First-principles data

r²SCAN run on wurtzite MgTe in P63mc, (10-10) surface, 8.0 Å film finished: calculated minimum direct band gap = 3.038 eV; vs measured: bulk MgTe (β, wurtzite, P63mc): band gap 3.49 eV (direct)
HSE06@PBE run on NbGaO4 in Cmmm, #65, (010) surface plane, 10.0 Å film finished: calculated minimum direct band gap = 3.648 eV
r²SCAN+rVV10 run on γ-InSe in R3m, #160, sheet, 3 layers finished: calculated minimum direct band gap = 1.196 eV; vs measured: bulk InSe (rhombohedral, R3m): smallest direct gap 1.35 eV
PBE0@PBE run on In2O3, (0001) film, about 10 Å thick finished: calculated minimum direct band gap = 3.397 eV
PBE run on ordered Ga0.8Al0.2As in Imm2, #44 finished: calculated minimum direct band gap = 0.745 eV; vs measured: Ga0.8Al0.2As (alloy, F-43m): band gap 1.76 eV (film, low temperature, -400 mV bias, photocurrent onset)
PBE run on In2AlP2As in P3m1, (11-20) surface, 10.4 Å film finished: calculated minimum direct band gap = 1.253 eV
PBE run on HgK2O2 in I4/mmm, #139 finished: calculated minimum direct band gap = 2.274 eV
LDA run on zinc-blende GaSb in F-43m, #216, (110) surface plane, 8.8 Å film finished: calculated minimum direct band gap = 0.756 eV; vs measured: bulk GaSb (F-43m): band gap 0.8 eV (80 K, optical absorption edge)
PBE run on MgSiN2 in R3m, #160 finished: calculated minimum direct band gap = 1.444 eV; vs measured: MgSiN2 (Pna21): smallest direct gap 6.35 eV (film, optical transmittance)
PBEsol run on ordered Cd0.75Zn0.25Se in P3m1, #156, (11-20) surface plane, 6.3 Å film finished: calculated minimum direct band gap = 1.830 eV
HSE06 run on SnSb2Te4 in R-3m, #166, sheet, 2 layers finished: calculated minimum direct band gap = 0.546 eV
PBEsol run on matlockite-type BaFCl in P4/nmm, #129, (100) surface plane, 4.3 Å film finished: calculated minimum direct band gap = 5.707 eV
HSE06@PBE run on ordered Ge0.5Si0.5O2 in Cc, #9, (010) surface plane, 4.4 Å film finished: calculated minimum direct band gap = 6.136 eV
HSE06@PBE run on B2NP in P3m1, #156 finished: calculated minimum direct band gap = 1.803 eV
LDA run on β-Ge3N4 in P63/m finished: calculated minimum direct band gap = 2.212 eV
HSE06@PBE run on rhombohedral GeSe finished: calculated minimum direct band gap = 0.398 eV; vs measured: GeSe (orthorhombic layered, Pnma): smallest direct gap 1.21 eV (300 K, photoreflectance)